DFT results

## Ta2MnFeIr2Al2 (P-4m2)
HSE12 results
V/N: 14.1 Å³ per atom

## trigonal Mo2N (molybdenum nitride) (#162)
MACE-MPA-0 (machine-learned potential) results
V/N: 12.4 Å³ per atom
expt.: Mo2N (I41/amd): volume = 11.76 Å³/atom (diffraction)

## tetragonal MnLi2SiTe4 (#121)
DFT-PBEsol results
V/N: 28.8 Å³ per atom

## CeAu2In (Fm-3m)
AM05 results
V/N: 21.4 Å³ per atom
expt.: volume = 22.28 Å³/atom (diffraction)